| Formula | Symmetry | System | measured | Method | Remark | Result |
|---|---|---|---|---|---|---|
| Sn4GeSe5 | I4 | - | - | DFT-HSE06 | - | calculated direct band gap 0.617 eV |
| AlAs$_{4}$In$_{3}$ | P$\bar{4}$m2, tetragonal | - | - | DFT-r2SCAN | - | calculated direct band gap 0.595 eV |
| LiFeCl4 | I-4 | - | - | PET-OMat-S (machine-learned potential) | doubtful: it relaxed to a cell whose proportions differ from the given one's by over 8%; without LO-TO splitting | maximum zone-center phonon frequency (no LO-TO splitting) 356 cm^-1 |
| AgCa$_{2}$Se$_{4}$Y | P2/m, monoclinic | - | - | SevenNet-l3i5 (machine-learned potential) | - | Hill-averaged shear modulus G$_{H}$ 23.03 GPa; Hill-averaged Young's modulus 60.40 GPa; Poisson's ratio (Voigt–Reuss–Hill average) 0.311; polycrystalline longitudinal sound velocity 4.171 km s⁻¹; isotropic aggregate V$_{S}$ 2.183 km s⁻¹; Debye temperature derived from elastic moduli 247.1 K |
| Ba$_{2}$CN$_{2}$O | R$\bar{3}$m, rhombohedral | - | - | DFT-HSE06 | - | V/N 20.3 Å^3/atom |
| Ba2MgS2Br2 | I4/mmm | - | - | DFT-r2SCAN | - | electron band mass 0.76 m_0 |
| orthorhombic PdSi | - | -3.6% uniaxial deformation along [001] | PdSi (Pnma): a = 5.617, b = 3.391, c = 6.153 Å (diffraction, on the paper's own axes); unstrained PdSi (MnP type, Pnma): density 7.693 g/cm³ (X-ray density) | DFT-r2SCAN | - | a 5.571 angstrom; b-axis length 3.559 angstrom; unit-cell edge length c 5.918 angstrom; mass density 7.614 g cm⁻³; mean nearest-neighbour distance 2.427 angstrom; smallest first-neighbour distance of palladium 2.427 angstrom |
| BaSr3Ag4P2As2 | Cm | - | - | DFT-r2SCAN | - | calculated band gap 0.34 eV |
| Ag$_{2}$SeTe$_{2}$ | C2/m, monoclinic | +3.6% shear, axes [100] and [010] | - | HISS | - | calculated band gap 0.00 eV |
| NbZr$_{2}$ | P6/mmm, hexagonal | - | - | DFT-r2SCAN | - | V/N 21.0 Å^3/atom |
| AlTa$_{2}$ | Fmmm, orthorhombic | - | AlTa2 (P42/mnm): resistivity 462 μΩ cm | DFT-PBEsol | - | ρ(300 K) 19.9 uOhm cm |
| MoRh$_{3}$Zn$_{2}$ | P4/mmm, tetragonal | - | - | DFT-PBEsol | - | bulk elastic modulus 226 GPa |